Task: estimate the LDA result for InGaP2 (space group P3m1) (in the unit cell of InGaAs2) (remark: without LO-TO splitting).
Answer: highest-frequency Γ mode without LO–TO splitting 308 1/cm
In the lab, unstrained InGaP2 (alloy, F-43m) shows a highest zone-centre phonon of 372 cm⁻¹ (infrared transmission).

Q: What does LDA give for Nb3Mo3Co7 (space group R3m) (-1% uniaxial strain along [0001])?
A: The DOS within ~0.4 eV of E_F is 1.164 states/eV per atom, the elastic strain energy is 1.835 meV/atom and the uniaxial tensile stress (negative in compression) is -4.489 GPa.

Task: estimate the PET-OMat-S (machine-learned potential) result for Fe6PtPd (space group P4/mmm) (+1.2% shear deformation between [100] and [001]).
Answer: elastic strain energy 0.402 meV/atom and shear stress 0.825 GPa

Task: estimate the PBEsol result for SnWO5 (space group Pm) (biaxially strained by -0.75% in the (001) plane) (remark: doubtful).
Answer: directional harmonic mean hole mass ⟨1/m_h*⟩⁻¹ 2.101 m0

Task: estimate the PBE result for Mn3S2Se (space group I-4m2) (spins alternating (100) planes).
Answer: calculated VBM–CBM gap 1.1 eV

Task: estimate the PBE result for RbCl (space group Pm-3m) (+1% biaxial strain in the (110) plane).
Answer: average high-frequency dielectric constant 2.681
As measured, unstrained RbCl (Fm-3m) has an electronic permittivity of 2.18 (298 K).

Task: estimate the MS2 result for Al3P2As (space group I-4m2) (remark: doubtful: it includes the strain energy of another functional's geometry).
Answer: ΔE_f -0.7 eV atom⁻¹

Q: What does PBEsol give for InGa5N6 (space group Cm)?
A: The conduction-band effective mass is 0.14 m0.

Task: estimate the SevenNet-l3i5+D3(BJ) (machine-learned potential) result for Li2BiCl5 (space group I4/m).
Answer: V/N 24 Å³ per atom

Task: estimate the BLYP result for Bi2InGaO6 (space group P-6m2).
Answer: calculated VBM–CBM gap 1.4 eV

Task: estimate the vdW-DF-C09 result for a two-dimensional structure of phosphorus (biaxial in-plane strain ε = +1.6%).
Answer: lowest zone-centre optic mode frequency (negative when imaginary) 124.9 1/cm

Q: What does SCAN give for cubic magnesium stannide (under 6 GPa)?
A: The V/N is 23 Å³ per atom.
In experiments on Mg2Sn (Fm-3m) at ambient pressure, the volume is 25.80 Å³/atom (diffraction).

Q: What does rigid-ion Morse (force field) give for MgZn2O3 (space group P63mc) (biaxially strained by +3% in the (10-10) plane)?
A: The V/N is 12 Å³ per atom.

Task: estimate the revTPSS result for Y3GeN3O2 (space group Fmm2) (remark: doubtful: it includes the strain energy of another functional's geometry).
Answer: ΔE_f -1.9 eV atom⁻¹

Q: What does PET-OMat-S (machine-learned potential) give for CuCo2InO4 (space group C2/m)?
A: The VRH shear modulus G is 65.01 GPa, the E_VRH is 170.1 GPa, the ν_H is 0.308, the longitudinal wave velocity of the polycrystalline aggregate is 5.874 km s⁻¹, the polycrystalline shear wave velocity is 3.095 km s⁻¹ and the Debye temperature from elastic wave velocities is 463.0 K.

Q: What does PET-OMat-S (machine-learned potential) give for BaYMn2O5 (space group P4/mmm) (uniaxial [001] strain of +1.2%) (remark: not the ground state)?
A: The V/N is 14 Å³ per atom.
In the lab, unstrained BaYMn2O5 (P4/nmm) shows a volume of 13.08 Å³/atom (diffraction).

Task: estimate the vdW-DF-cx result for Pb2SbNbO6 (space group Pmm2).
Answer: directional harmonic mean hole mass ⟨1/m_h*⟩⁻¹ 1.338 m0

Q: What does MACE-MPA-0+D3(BJ) (machine-learned potential) give for GaAlSb2 (space group Pmn21)?
A: The VRH shear modulus G is 25.97 GPa, the E_VRH is 67.81 GPa, the ν_H is 0.306, the H_V (empirical estimate) is 3.921 GPa, the longitudinal wave velocity of the polycrystalline aggregate is 4.350 km s⁻¹ and the polycrystalline shear wave velocity is 2.301 km s⁻¹.
In the lab, Al0.5Ga0.5Sb (alloy, F-43m) shows a Knoop hardness of 335 kgf/mm² (polycrystal).

Q: What does PBEsol+D3 give for a two-dimensional structure of In3GaTe4 (biaxial in-plane strain ε = +3%)?
A: The ionization potential (IP) is 5.3 eV.

Q: What does PBEsol give for Ge2SiN4 (space group Pm) (+3% biaxial strain in the (001) plane) (remark: doubtful)?
A: The directional harmonic mean hole mass ⟨1/m_h*⟩⁻¹ is 1.305 m0 and the elastic strain energy is 23.41 meV/atom.

Task: estimate the PBEsol result for RuSn2 (space group I4/mcm) (under 5 GPa).
Answer: DOS within ~0.2 eV of E_F 0.627 states/eV per atom

Task: estimate the PET-OMat-S (machine-learned potential) result for RbVCrO6 (space group Imma) (at 6 GPa).
Answer: V/N 13 Å³ per atom

Q: What does PBE give for Ti4C3N (space group R-3m) (remark: doubtful: it includes the strain energy of another functional's geometry)?
A: The ΔE_f is -1.1 eV atom⁻¹.

Q: What does HSE06+D3(BJ) give for Mg5S3SeTe (space group Imm2)?
A: The calculated E_g (direct) is 2.936 eV.